Computed values

With DFT-PBEsol, we obtain for MnRh5 in No. 65 a net spin moment of 0.31 μB/atom.

With rVV10, we obtain for HfVSe2S2 in No. 164 (2/2 superlattice) a net spin moment of 0.19 μB/atom.

Calculations on CoAlGe in P4/nmm with SOGGA11 yield a net spin moment of 0.14 μB/atom.

Calculations on Hf4MnFe3 in No. 123 with DFT-PBEsol yield a net spin moment of 0.04 μB/atom.

With vdW-DF-cx, we obtain for CoCuF4 in No. 113 (2/2 superlattice) (remark: doubtful: the run may have ended in a false, metastable or unconverged electronic or spin state) a net spin moment of 0.53 μB/atom.

With PBEsol+SOC, we obtain for ordered CeSeBr0.5Cl0.5 in No. 115 (1/1 superlattice) (remark: doubtful: differences from other cells or methods may come from unequal k-meshes, smearings or other settings) a net spin moment of 0.30 μB/atom.

With DFT-PBEsol, we obtain for Mn4FeCoGe2 in No. 115 (2/2 superlattice) (remark: doubtful) a net spin moment of 0.63 μB/atom.

Calculations on Sc4CoZnAlGa in No. 160 (1/1 superlattice) with DFT-PBEsol yield a net spin moment of 0.07 μB/atom.

Calculations on Ti2AgAu in Pmm2 (1 + 1 superlattice) with DFT-PBEsol yield a net spin moment of 0.22 μB/atom.

With DFT-PBEsol, we obtain for VFe2NiPt in No. 13 (2/2 superlattice) (remark: doubtful) a net spin moment of 0.88 μB/atom.

With DFT-PBEsol, we obtain for CrMoB3 in Amm2 (1 + 1 superlattice) a net spin moment of 0.12 μB/atom.

Calculations on Heusler TaCo2Al with PBEsol+SOC yield a net spin moment of 0.49 μB/atom. In the lab, it shows a saturation moment per atom of 0.375 μB.

Calculations on MoBO4 in No. 82 with rSCAN yield a net spin moment of 0.17 μB/atom.

With rMS-RPBEl, we obtain for Gd2MoO2 in No. 139 a net spin moment of 3.61 μB/atom.

With OFR2, we obtain for Co2PtNi3 in No. 156 a net spin moment of 0.97 μB/atom.

Calculations on MnFeNi4Si2 in P4/mmm with HSEsol yield a net spin moment of 1.11 μB/atom.

Calculations on Gd2VAsO8 in No. 119 (1/1 superlattice) with HISS yield a net spin moment of 1.17 μB/atom.

Calculations on Rh3Fe in No. 194 with DFT-PBEsol yield a net spin moment of 0.80 μB/atom.

With DFT-PBEsol, we obtain for HfPtCo2Ni2 in No. 44 (1/1 superlattice) a net spin moment of 0.54 μB/atom.

With PBEsol+SOC, we obtain for PtNi4 in No. 87 a net spin moment of 0.56 μB/atom.

Calculations on TaCo2 in No. 227 with DFT-r2SCAN yield a net spin moment of 1.04 μB/atom.

Calculations on Zr2Ti2Mn3Rh in No. 99 (2/2 superlattice) with DFT (LDA) (remark: doubtful: the result may owe much to the strain of another method's geometry) yield a net spin moment of 0.44 μB/atom.

Calculations on Ta8MnFeP2 in No. 89 (1/1 superlattice) with optB86b-vdW yield a net spin moment of 0.08 μB/atom.

Calculations on AlB2-type CrB2 with LDA+SOC yield a net spin moment of 0.00 μB/atom.

With DSH, we obtain for GdInO3 in No. 164 (2/2 superlattice) a net spin moment of 1.40 μB/atom.

Calculations on Pt2CoNi2Al3 in No. 160 with vdW-DF-cx yield a net spin moment of 0.16 μB/atom.

With DFT (LDA), we obtain for Ba2FeRuO6 in No. 225 a net spin moment of 0.60 μB/atom.

With rSCAN, we obtain for TaMnNi2 in No. 139 a net spin moment of 0.70 μB/atom.

Calculations on Heusler Co2MnSi in No. 225 with DFT-PBEsol yield a net spin moment of 1.25 μB/atom. Experiment gives it a saturation moment per atom of 1.27 μB (ground state).

Calculations on fcc Ni with DFT (LDA) yield a net spin moment of 0.60 μB/atom. When it is measured, the saturation moment per atom is 0.616 μB.

Calculations on ordered Fe2Rb0.5K0.5Se2 in No. 129 (2/2 superlattice) with DFT-HSE06 yield a net spin moment of 1.40 μB/atom.

With vdW-DF2, we obtain for LuScMn2Ru2Si2Ge2 in No. 21 (1/1 superlattice) a net spin moment of 0.55 μB/atom.